DFT results

Formula	Symmetry	System	Theory	Remark	Result	experiment
TiFe	-	(110)-cut slab, thickness ≈ 12 Å, Zn substituted for the outermost Fe	WC	-	density of states within about 0.2 eV of the Fermi level 0.765 states/eV per atom	-
Ru$_2$GeSi	P2$_1$	-	LAK	-	calculated band gap 0.28 eV	RuSi0.5Ge0.5 (alloy, P213): band gap 0.2 eV (electrical transport)
Hf$_3$Sn$_3$O$_2$	P$\bar{6}$2m	-	MACE-MPA-0 (machine-learned potential)	-	volume 20.1 Å³ per atom	-
Pb$_2$SnSe$_3$(100)	Immm	film thickness 10.7 Å	r2SCAN+rVV10	doubtful: it includes the strain energy of another functional's geometry	surface energy 0.60 J/m²	-
Ag$_2$Al$_5$	R$\bar{3}$m	-	DFT (r2SCAN)	-	density of states within about 0.2 eV of the Fermi level 0.316 states/eV per atom	-
Na$_2$MgCl$_4$(100)	Pbam	film thickness 6.9 Å	DFT (PBEsol)	-	mean distance to the nearest neighbour 2.527 Å; distance between the film's outermost nuclei 6.218 Å; shortest distance between two atoms 2.391 Å	-
CdZnSSe	R3m	neutral vacant zinc site (Va$_{Zn}$), 28 atoms per supercell	DFT (PBEsol)	-	mean outward shift of the defect site's first shell of neighbours -0.103 Å; largest shift of a host atom 0.174 Å	-
ScY$_2$AlO$_6$(11$\bar{2}$0)	P$\bar{6}$m2	film thickness 7.1 Å	HSEsol	-	calculated band gap 4.61 eV	-
GaAl$_2$P$_3$(11$\bar{2}$0)	P3m1	film thickness 7.8 Å	AM05	-	electron affinity 4.10 eV	-
alpha-GaGeTe	-	ultrathin sheet, 2-layer slab	r2SCAN+D3(BJ)	-	electron affinity 4.05 eV	-
PtAu	R$\bar{3}$m	neutral gold self-interstitial (Au$_{i}$), 32 atoms per supercell	DFT (r2SCAN)	doubtful	density of states within about 0.4 eV of the Fermi level 0.597 states/eV per atom	-
SnGe$_4$Si	Imm2	-	DFT (PBE)	doubtful: it includes the strain energy of another functional's geometry	energy of formation 0.08 eV per atom	-
Bi$_2$Sb$_2$Se$_3$Te$_3$	Cm	-	r2SCAN+D3(BJ)-ATM	-	volume 31.1 Å³ per atom	-
Fe2PtPd	Pmmm	(110) surface, 4.3 Å film	DFT (PBEsol)	-	mean distance to the nearest neighbour 2.505 Å; distance between the film's outermost nuclei 2.285 Å; shortest distance between two atoms 2.460 Å	-
GaB$_2$N$_2$As(010)	Cm	film thickness 7.5 Å	PET-MAD-S 1.6+D3(BJ) (machine-learned potential)	-	surface energy 0.53 J/m²	-
MgZn$_4$O$_5$	C2/m	-	HSEsol	-	calculated band gap 3.15 eV	Zn0.8Mg0.2O (alloy, wurtzite, P63mc): optical gap 3.75 eV (film, 300 K, nominal composition, Mg fraction 0.1725 by EDX, Tauc plot of absorption)
Al$_2$PAs	R3m	neutral phosphorus self-interstitial (P$_{i}$), 28-atom supercell under -1% (0001) biaxial strain ({111} of the parent cubic lattice)	DFT (PBEsol)	doubtful: the moment doesn't fit the electron count, so bands are partly filled on this k-mesh	net spin moment of the cell 0.732 μB; largest spin moment on one atom 0.096 μB	-
wurtzite AlN	P63mc	under -1.5% of biaxial strain in the (0001) plane	DFT (PBE)	-	lattice constant a 3.082 Å; lattice constant c 5.057 Å	unstrained AlN (hcp, P63mc): a = 3.11, c = 4.975 Å
Co$_2$AgCu	Cm	-	SevenNet-0 (machine-learned potential)	doubtful: it relaxed to a cell whose proportions differ from the given one's by over 8%	lowest optical phonon at the zone centre (negative if imaginary) 83.63 cm⁻¹	-
Bi$_2$Br$_5$Cl	-	ultrathin sheet	HSE06@PBE	-	calculated band gap 3.85 eV	-
alpha-Rh$_2$O$_3$(0001)	-	film thickness 9.2 Å	DFT (PBEsol)	-	surface energy 1.52 J/m²	-
WMoTe$_4$	-	ultrathin sheet	DFT (PBEsol)	-	energy of formation -0.17 eV per atom	-
molybdenite (MoS$_2$)	P6$_3$/mmc	at a (0001) biaxial strain of +2.4%	rSCAN	-	calculated widest gap near the Fermi level 0.647 eV; calculated gap between filled and empty levels 0.647 eV	-
GeSiO$_4$	P$\bar{4}$2$_1$m	-	DFT (LDA)	-	calculated band gap 2.97 eV	-
Ta$_2$O$_5$	Cmmm	-	DFT (PBEsol)	-	volume 13.8 Å³ per atom	Ta2O5 (Pmmm): volume 12.73 Å³/atom (diffraction)
Ag(0001)	R$\bar{3}$m	film thickness 7.0 Å	MEAM (force field)	-	surface energy 0.82 J/m²	Ag (Fm-3m): mean surface energy 1.14 J/m²
2H-NbS2	P63/mmc	sheet, 4 layers	PBE+D3(BJ)	-	work function 6.12 eV	-
FeNi4	C2/m	(100) surface, 3.6 Å film	DFT (PBE)	-	net moment 1.10 μB per atom	-
GeSiN$_2$O(100)	P2$_1$	film thickness 19.2 Å	DFT (PBEsol)	-	surface energy 1.74 J/m²	-
Ti$_2$CN(10$\bar{1}$0)	R$\bar{3}$m	film thickness 3.5 Å	DFT (PBE)	doubtful: it includes the strain energy of another functional's geometry	surface energy 2.72 J/m²	-
In$_3$AlAsP$_2$Sb	Ima2	-	DFT (LDA)	doubtful: the gap is so narrow that the bands may be inverted	mean electron mass 0.04 electron masses	-
Hf$_3$Ti$_3$N$_4$O$_6$	Amm2	-	DFT (LDA)	-	energy of formation -2.81 eV per atom	-